With r²SCAN, we obtain for LiCoCrF6 (P4_2nm, no. 102) an E_form of -2.86 eV per atom.
With PBEsol+DMFT at 600 K with J = 0.3 eV and a fixed double counting, paramagnetic, we obtain for VO2(B) (j: 0.3, double counting: fixed, kelvin: 600) a computed paramagnetic-phase band gap from dynamical mean-field theory of 0.0 eV, a DMFT mass enhancement 1/Z of 2.6, a coefficient of the T-linear electronic heat capacity per formula unit in DMFT of 24.3 mJ/(mol K²), a largest long-lived local moment along one axis in paramagnetic DMFT of 0.9 μ_B and a maximum instantaneous local moment along a single axis (DMFT) of 1.61 μ_B. In experiments on VO2 (C2/m), the band gap is 0.6 eV (give or take 0.1, in a phase that strain holds, at an unstated temperature, by infrared spectroscopy and ellipsometry, on a twinned crystal).
Calculations on KIrSe2 (P6_3/mmc, no. 194) with PBE yield an E_form of -0.62 eV per atom.
Calculations on CoGeO3 (R-3, no. 148) with r²SCAN+U yield an E_form of -1.68 eV per atom.
Calculations on Zr13Co8Au6Sn13 (R3, no. 146) with r²SCAN yield a density of 9.00 g/cm³, an E_hull (compound itself excluded from the hull) of -84 meV per atom and a cohesive energy (E_coh) of 4.95 eV per atom.
With PBE, we obtain for Li6CuO2(O2)4 (Cm, no. 8) an E_form of -1.07 eV per atom.
With r²SCAN, we obtain for Au2In (Pnma, no. 62) a rigidity modulus of 20 GPa and a Young's modulus of 55 GPa.
With PBEsol, we obtain for Li2PtH4 (P4/mmm) an E_form of -0.47 eV per atom.